formula	symmetry	system	functional	remark	result	measured
PtZnC4N4	P4_2/mcm	-	HSE06	-	formation energy 0.06 eV per atom	-
Ga2Al2AsBi3	P3m1	-	PET-OMat-S (machine-learned potential)	metallic, and in good metals electrons carry most of the heat; the lattice part leaves out scattering by electrons, so may be too high	lowest optical phonon frequency at Γ (imaginary shown as negative) 27.26 cm^-1; lattice thermal conductivity at room temperature, averaged over x, y and z 5.862 W/mK; lattice thermal conductivity κ⊥ (normal to c) at room temperature 6.196 W/mK; lattice thermal conductivity parallel to c (300 K) 5.192 W/mK; mean κ_lat of the monoisotopic crystal at room temperature 5.874 W/mK	-
ordered In0.5Ga0.5N	I-42d	biaxially strained by -1% in the (001) plane	rSCAN	-	calculated lowest direct band-gap energy E_dir 0.832 eV	In0.5Ga0.5N (alloy, wurtzite, P63mc): band gap = 1.75 eV (film, 295 K, optical absorption)
TiWMoIr	F-43m	-	TPSS	-	formation energy -0.31 eV per atom	-
SbGaSSe2	R3m	-	rVV10	-	mean atomic volume 26.8 Å³/atom	-
NiCu2	I4/mmm	-2.4% axial strain in the [110] direction	AM05	without LO-TO splitting	maximum zone-center phonon frequency (no LO-TO splitting) 262 cm^-1	-
Cu2HgGeTe2SSe	Cm	+1.2% axial strain in the [001] direction	LDA	-	mean atomic volume 24.1 Å³/atom	-
ScSi2	P6/mmm	-	r2SCAN	-	basal-plane ρλ 6.886 10⁻¹⁶ Ω m²; out-of-plane (c-axis) ρλ product 10.95 10⁻¹⁶ Ω m²	-